rutile GeO2 [P42/mnm], +6.75% shear strain between [100] and [001] | PBEsol (remark: without LO-TO splitting) | highest zone-center phonon frequency 823 cm-1; vs measured: unstrained GeO2 (rutile-type, P42/mnm): highest zone-centre phonon 873 cm⁻¹ (300 K, micro-Raman spectroscopy)